Calculated properties

* C₆H₁₁NO₂ [Pna2₁], at 4 gigapascals: HSE06+D3 (remark: doubtful: the cell isn't fully relaxed) theoretical Eg 6.47 eV
* zirconium oxide (Zr₃O) [R32]: r2SCAN meta-GGA near-Fermi-level density of states (DOS, window half-width ≈ 0.4 eV) 0.565 states/eV per atom
* V2Se3SH2 [Cm]: r²SCAN+D3(BJ) volume 14.5 Å3/atom
* magnesium titanium bromide (MgTiBr₆) [R3̄]: HSE06 hybrid DFT formation energy per atom -1.39 eV per atom
* SnSi₆C₃Ge₄ [Cm], under uniaxial strain of -0.75% in the [100] direction: DFT (PBEsol) near-Fermi-level density of states (DOS, window half-width ≈ 0.4 eV) 0.181 states/eV per atom
* sodium zinc tin chloride (Na₂ZnSnCl₆) [R3]: GW (G0W0@HSE06) theoretical direct band gap 5.375 eV
* scandium indium telluride (ScInTe₃) [Cmc2₁], under uniaxial strain of -4.5% in the [100] direction: HSE06+D3 a 4.097 Å, unit-cell edge length b 22.33 Å, c lattice constant 7.120 Å, D_calc 5.531 g cm⁻³, mean nearest-neighbour distance 2.789 Å, smallest first-neighbour distance of tellurium 2.732 Å
* Ga₂SiSe [Aem2]: r2SCAN meta-GGA (remark: doubtful) electron band mass 0.10 m0
* B₇N₂P₃As₂ [R3m]: HLE16 reciprocal of the direction-averaged inverse hole effective mass 0.372 m0
* calcium magnesium zinc nitride (Ca₂MgZnN) [P4/mmm]: r2SCAN meta-GGA elastic tensor component C33 117.8 GPa, elastic tensor component C44 44.21 GPa, polycrystalline Poisson's ratio ν (Hill average) 0.221, polycrystalline longitudinal sound velocity 6.052 km s⁻¹, S-wave velocity of the polycrystalline material 3.621 km s⁻¹, Debye characteristic temperature from elastic data 436.6 K
* calcium magnesium copper phosphide (Ca₃Mg₂Cu₂P₄) [P3̄m1]: DFT (PBEsol) lowest optical-branch frequency at the BZ center (negative for an imaginary mode) 73.34 cm-1, onset energy of strong light absorption (abs. coeff. 10/μm) 1.901 eV, optical reflectivity at a wavelength of 589 nm 46.10 %, real refractive index (589 nm) 4.901, extinction coefficient κ (λ = 589 nm) 1.245, real refractive index (193 nm) 1.478
* HgS (mercury sulfide) [R3m]: r2SCAN meta-GGA volume 26.2 Å3/atom; vs experimental value: HgS (F-43m): volume 25.05 Å³/atom (diffraction)